Calculated properties

PBE+D3(BJ) run on antifluorite magnesium stannide in Fm-3m, no. 225 (remark: without LO-TO splitting) finished: maximum zone-center phonon frequency (no LO-TO splitting) = 219 1/cm [experiment: highest zone-centre phonon = 221 cm⁻¹ (antifluorite, ceramic, 300 K, Raman spectroscopy)]
PBEsol+SOC run on sodium arsenide (NaAs) in P4/mmm, no. 123 (remark: doubtful) finished: DOS within ~0.2 eV of E_F = 0.293 states/eV per atom
DFT (PBE) run on intermetallic Sm2Co12TlSn11 in P-6m2, no. 187 finished: ΔH_f = -0.10 eV per atom
MS2 run on cadmium tin oxide (CdSn5O6) in P4mm, no. 99, on the lattice of MgSn5O6 finished: DOS within ~0.4 eV of E_F = 0.159 states/eV per atom
DFT (PBEsol) run on yttrium manganese chromium oxide (Y2MnCrO6) in P-6m2, no. 187 finished: average volume per atom = 12.2 Å3/atom
DFT (PBE) run on potassium tungsten gold fluoride (K2WAuF6) in Fm-3m, no. 225 (remark: doubtful: a missing or small moment may come from starting with too little spin, or none) finished: ΔH_f = -2.08 eV per atom
PET-OMAD-S (machine-learned potential) run on rock-salt SnS in Fm-3m finished: average volume per atom = 23.6 Å3/atom [experiment: volume = 24.39 Å³/atom (diffraction)]
DFT (PBE) run on iridium manganese cobalt silicide (IrMnCoSi) in F-43m, no. 216 finished: average Fermi velocity = 5.832 10⁵ m/s, maximum spin magnetic moment on a single atom = 3.240 Bohr magnetons